Computed values

Crystal	Space group	System	Method	Result	experimental value
trigonal Hg2SeTe	P3m1, no. 156	-	PET-OMat-S (machine-learned potential)	mean atomic volume 33.9 Å^3/atom	-
trigonal PdS2	P-3m1, no. 164	at p = 3 GPa	optB88-vdW	mean atomic volume 17.1 Å^3/atom	PdS2 (Pbca) at ambient pressure: volume = 18.99 Å³/atom (diffraction)
orthorhombic Ga3Al3NSb5	Pmm2, no. 25	-	DFT-PBE	ρ 4.777 g/cm^3; ⟨dNN⟩ 2.554 angstrom; unit-cell parameter a 4.218 angstrom; lattice parameter b 4.222 angstrom; length of lattice vector c 17.82 angstrom; average Sb-site bond length (4 nearest neighbors) 2.658 angstrom	-
rhombohedral YAlN2	R-3m, no. 166	-	DFT-PBE	bulk modulus K 186 GPa	-
SnSi7	R3	at 1.5 GPa	PET-OMat-S (machine-learned potential)	minimum optical phonon frequency ω_min at the Γ point (imaginary modes negative) 79.81 cm^-1	-
tetragonal BaFCl	P4/nmm, no. 129	(100) in-plane biaxial strain of -0.5%	AM05	mh* (harmonic average over directions) 1.528 m_0; strain-induced change in total energy 0.282 meV per atom; mean in-plane stress (negative in compression) -0.397 GPa	-
YAlO3	R32	-	DFT-PBE	calculated lowest direct bandgap 4.387 eV	-
trigonal MoReP2	P-3m1, no. 164	-	DFT-PBE	ρ 9.894 g/cm^3; ⟨dNN⟩ 2.447 angstrom; unit-cell parameter a 3.248 angstrom; length of lattice vector c 6.320 angstrom; average Re-site bond length (6 nearest neighbors) 2.442 angstrom	-
TiTa5Ru6	P2/m	-3% biaxial strain in the (010) plane, other dimensions held	DFT-PBE	DOS within ~0.4 eV of EF 0.595 states/eV per atom; strain-induced change in total energy 55.41 meV per atom; mean in-plane stress (negative in compression) -19.96 GPa	-
double perovskite Ba2CaOsO6	-	-	rev-vdW-DF2	total magnetic moment per atom 0.18 μB/atom	-
tetragonal PbTiO3	-	uniaxial strain ∥ [100]: -1.2%	DFT-PBE	total (electronic + ionic) dielectric constant 32.0	unstrained PbTiO3 (tetragonal perovskite, P4mm): static permittivity = 200 (298 K)
safflorite (CoAs2)	Pnnm, no. 58	uniaxial strain ∥ [100]: +2%	DFT-PBE	DOS within ~0.2 eV of EF 0.352 states/eV per atom; strain-induced change in total energy 3.328 meV per atom; uniaxial stress (tension positive) 3.497 GPa	-